Simulation summary

Rb2ZnGeCl6 in R-3 | r2SCAN+rVV10 | effective mass of electrons 0.33 m_0
Y5Al2 in Ibam | DFT-r2SCAN | ΔE_f -0.2 eV/atom
MoW2Ta8 in C2/m, monoclinic | DFT-r2SCAN | avg. Bader charge (Ta) 0.30 e | avg. Bader charge (W) -0.89 e | avg. Bader charge (Mo) -0.62 e
CaInNbO5 in C2/c | r2SCAN shifted to the HSE06 gap | photon energy at which the direct absorption coefficient reaches 1 μm⁻¹ 4.71 eV | theoretical optical absorption onset relative to E_g 0.45 eV | photon energy at which the direct absorption coefficient reaches 10 μm⁻¹ 5.15 eV | direct absorption coefficient at 589 nm 0.00 per μm | photovoltaic efficiency limit of a 0.5 μm film from direct optical transitions 0.0 %
Pt3PdY2Ge4 in P-4m2, tetragonal | DFT-r2SCAN | elastic stiffness constant C11 187 GPa | elastic stiffness constant C12 98.8 GPa | elastic stiffness constant C13 133 GPa | elastic stiffness constant C33 183 GPa | elastic stiffness constant C44 43.9 GPa | elastic stiffness constant C66 19.7 GPa
ScMg6LiO8 in P4/mmm, tetragonal | DFT-r2SCAN | effective mass of electrons 0.94 m_0
SnPmSbO6 in P-31c, trigonal | DFT-r2SCAN (remark: 4f levels left out) | theoretical band-gap energy 3.9 eV
Sr(VO)2(PO4)2·4H2O in Cc, monoclinic | r2SCAN+U | energy above the hull (EAH) 0.0 meV atom⁻¹ | density 3.14 g/cc
AuBiRb2Cl6 in P1, triclinic | r2SCAN+rVV10 | average QTAIM atomic volume of Rb 29.4 Å³ | average QTAIM atomic volume of Bi 20.6 Å³ | average QTAIM atomic volume of Au 29.2 Å³ | average QTAIM atomic volume of Cl 33.6 Å³
CuBO4H4Cl in P4/n, tetragonal | DFT-HSE06 | max. abs. magnetic moment per Cu atom (within atomic spheres) 0.80 Bohr magnetons
NiZr3N in Cmcm, orthorhombic | DFT-r2SCAN | ε″ (interband, 0.5 eV) 42 | ε″ (interband, 0.75 eV) 39 | ε″ (interband, 1 eV) 29 | ε″ (interband, 1.25 eV) 29 | ε″ (interband, 1.5 eV) 28 | ε″ (interband, 2 eV) 21
Al3RhRu2 in Cmmm, orthorhombic | DFT-r2SCAN | DOS at the Fermi level 0.61 per eV per atom
Cr2Se3 in R-3m | r2SCAN+rVV10 | chromium site moment 2.93 Bohr magnetons; vs experiment: Cr2Se3 (R-3): ordered moment 2.6 μB (for Cr, 6.5 K, quoted from the magnetic structure study of Adachi et al.)
HfCu4Te4 in I-42m, tetragonal | r2SCAN+rVV10 | effective mass of electrons 0.83 m_0
HgAsP in P1 | DFT-HSE06 | theoretical band-gap energy 0.5 eV
Ga2V3Ti in C2/m, monoclinic | DFT-r2SCAN | Ti 3d PDOS at E_F (states/eV/Ti atom) 0.63 | V 3d PDOS at E_F (states/eV/V atom) 0.63 | Ga 4s PDOS at E_F (states/eV/Ga atom) 0.013 | Ga 4p PDOS at E_F (states/eV/Ga atom) 0.12
InAu3Ag in P21/m, monoclinic | DFT-r2SCAN | Re(ε) at 633 nm -18 | imaginary part of the dielectric function at 633 nm 9.3
Cu3O3F in P-1, triclinic | DFT-HSE06 | theoretical direct gap E_g^dir 1.47 eV
SnP2S6 in R3, rhombohedral | r2SCAN+rVV10 | per-atom electron population of the occupied Sn(5s) states 1.2 | tin 5s band centre (filled states only, valence band top at zero) -7.86 eV | per-atom electron population of the occupied Sn(5p) states 2.0 | per-atom electron population of the occupied P(3p) states 2.9 | per-atom electron population of the occupied S(3p) states 4.5 | sulfur 3p band centre (filled states only, valence band top at zero) -2.42 eV
Pd2Fe2Hf3As4 in Pm, monoclinic | DFT-r2SCAN | per-atom electron population of the occupied As(4s) states 1.5 | E_F-referenced center of mass of the occupied As 4s partial DOS -12.19 eV | per-atom electron population of the occupied As(4p) states 3.8 | E_F-referenced center of mass of the occupied As 4p partial DOS -4.30 eV
SnTi3Hf2 in Fmmm, orthorhombic | DFT-r2SCAN | ρλ along the worst axis 41.7 ×10⁻¹⁶ Ω m²
Bi3HfLa in Pbcm, orthorhombic | r2SCAN+rVV10 | avg. Bader charge (La) 1.47 e | avg. Bader charge (Hf) 1.28 e | avg. Bader charge (Bi) -0.92 e
PdNi3Ca2Sb4 in P-4m2, tetragonal | DFT-r2SCAN | ρλ along the worst axis 21.5 ×10⁻¹⁶ Ω m²
Pt9Cr2Hf in P4/mmm, tetragonal | DFT-r2SCAN | magnitude of the Cr quadrupole coupling constant 0.847 MHz | highest pure quadrupole resonance frequency of chromium 0.424 MHz